Calculated properties

| compound | space group | system | functional | remark | result | experiment |
|---|---|---|---|---|---|---|
| NaZnSb | P4/nmm | - | PBE | - | N(E) within ~0.2 eV of E$_{F}$ 0.099 states/eV per atom | - |
| TiNiSi2 | Pmn21 | - | PBE | - | N(E) within ~0.2 eV of E$_{F}$ 0.356 states/eV per atom | - |
| CuLiO$_{2}$ | P3m1 | +5.4% shear strain between [11-20] and [0001] | PBEsol | - | N(E) within ~0.2 eV of E$_{F}$ 1.107 states/eV per atom; mean carrier speed at the Fermi energy 1.285 10⁵ m/s | - |
| Mn3GaN | Pm-3m | - | PBEsol | - | N(E) within ~0.2 eV of E$_{F}$ 0.668 states/eV per atom; near-E$_{F}$ spin polarization -27.95 %; G$_{Hill}$ 150.6 GPa; polycrystalline Young's modulus (Hill) 379.1 GPa; C$_{11}$ 520.5 GPa; C$_{12}$ 132.7 GPa | - |
| AlPtTiW | P4mm | - | LDA | - | N(E) within ~0.2 eV of E$_{F}$ 0.776 states/eV per atom; mean carrier speed at the Fermi energy 3.436 10⁵ m/s | - |
| HfI$_{2}$P$_{2}$Si | Pm | at 0.5 GPa | LDA+SOC | - | N(E) within ~0.2 eV of E$_{F}$ 0.192 states/eV per atom | - |
| ThRu2 | Fd-3m | -1% biaxial strain in the (001) plane | WC | doubtful: the average over energy may be far from the value at the Fermi level itself, and can even change the other way | N(E) within ~0.2 eV of E$_{F}$ 1.218 states/eV per atom | - |
| AlB$_{2}$Fe$_{2}$ MAB phase | - | -1% biaxial strain in the (100) plane | PBE | - | N(E) within ~0.2 eV of E$_{F}$ 0.410 states/eV per atom; near-E$_{F}$ spin polarization -5.09 %; maximum local spin moment 1.315 Bohr magnetons; energy difference ΔE with respect to the unstrained lattice 2.374 meV atom⁻¹; ⟨σ$_{∥}$⟩ (tension positive) -4.033 GPa | unstrained AlB2Fe2 (Cmmm): ordered moment = 1.3 μB (for Fe, 8 K, neutron powder diffraction) |
| CCo$_{4}$Fe$_{4}$O | Pmmm | - | PBEsol | - | N(E) within ~0.2 eV of E$_{F}$ 0.720 states/eV per atom; near-E$_{F}$ spin polarization -40.83 %; maximum local spin moment 2.998 Bohr magnetons | - |
| C$_{3}$GePb$_{4}$ | P$\bar{4}$m2 | -3% biaxial strain in the (001) plane | PBEsol | doubtful | N(E) within ~0.2 eV of E$_{F}$ 0.268 states/eV per atom; energy difference ΔE with respect to the unstrained lattice 10.09 meV atom⁻¹ | - |
| dhcp palladium | - | - | LDA (VWN) | - | N(E) within ~0.2 eV of E$_{F}$ 2.309 states/eV per atom | - |
| fcc lithium | - | - | r²SCAN | - | N(E) within ~0.2 eV of E$_{F}$ 0.458 states/eV per atom; mean carrier speed at the Fermi energy 8.784 10⁵ m/s; G$_{Hill}$ 5.24 GPa; polycrystalline Young's modulus (Hill) 13.87 GPa; C$_{11}$ 15.27 GPa; C$_{12}$ 11.86 GPa | Li (Im-3m): shear modulus = 4.22 GPa; Li (β (bcc, A2), Im-3m): Young's modulus = 11.4 GPa |
| Fe$_{2}$LaO$_{6}$Ru | R3 | - | PBE | doubtful | N(E) within ~0.2 eV of E$_{F}$ 0.523 states/eV per atom; near-E$_{F}$ spin polarization -87.99 %; maximum local spin moment 3.378 Bohr magnetons | - |
| MoO$_{6}$TaV$_{2}$ | R3 | - | PBEsol | - | N(E) within ~0.2 eV of E$_{F}$ 0.416 states/eV per atom; near-E$_{F}$ spin polarization 75.52 %; maximum local spin moment 1.481 Bohr magnetons | - |
| InGa2AlSe6 | R3 | -0.8% biaxial strain in the (0001) plane | PBE | doubtful | N(E) within ~0.2 eV of E$_{F}$ 0.011 states/eV per atom | - |
| ZrTaWSi6 | P2 | +1.5% uniaxial strain along [010] | PBEsol | - | N(E) within ~0.2 eV of E$_{F}$ 0.311 states/eV per atom; energy difference ΔE with respect to the unstrained lattice 4.285 meV atom⁻¹; uniaxial normal stress (compression negative) 6.083 GPa | - |
| YGa3N4 | P-6m2 | - | PBE | doubtful | N(E) within ~0.2 eV of E$_{F}$ 0.015 states/eV per atom | - |
| hcp Ag | P63/mmc | - | AM05 | - | N(E) within ~0.2 eV of E$_{F}$ 0.281 states/eV per atom; mean carrier speed at the Fermi energy 13.31 10⁵ m/s | - |
| NbO$_{6}$Sr$_{2}$Ti | P4/mmm | -3% biaxial strain in the (001) plane | rev-vdW-DF2 | - | N(E) within ~0.2 eV of E$_{F}$ 0.191 states/eV per atom | - |
| MoN$_{2}$Ti | Pmm2 | - | PBEsol | - | N(E) within ~0.2 eV of E$_{F}$ 0.082 states/eV per atom; G$_{Hill}$ 248.0 GPa; polycrystalline Young's modulus (Hill) 598.4 GPa; Poisson's ratio ν$_{H}$ in the Hill approximation 0.206; polycrystalline longitudinal sound velocity 9.503 km/s; isotropic aggregate V$_{S}$ 5.780 km/s | - |
| BInZr$_{2}$ | P6$_{3}$/mmc | +4.5% shear strain between [11-20] and [1-100] | r²SCAN | - | N(E) within ~0.2 eV of E$_{F}$ 0.590 states/eV per atom; energy difference ΔE with respect to the unstrained lattice 8.508 meV atom⁻¹; σ$_{shear}$ 2.998 GPa | - |
| Ti4C3 | R-3m | -3% biaxial strain in the (10-10) plane | LDA | - | N(E) within ~0.2 eV of E$_{F}$ 0.668 states/eV per atom | - |
| CSi$_{9}$ | I$\bar{4}$m2 | - | PBE | doubtful | N(E) within ~0.2 eV of E$_{F}$ 0.041 states/eV per atom | - |
| AgPt | P$\bar{6}$m2 | +0.75% uniaxial strain along [0001] | PBEsol | - | N(E) within ~0.2 eV of E$_{F}$ 0.388 states/eV per atom; mean carrier speed at the Fermi energy 8.765 10⁵ m/s; energy difference ΔE with respect to the unstrained lattice 0.445 meV atom⁻¹; uniaxial normal stress (compression negative) 1.743 GPa | - |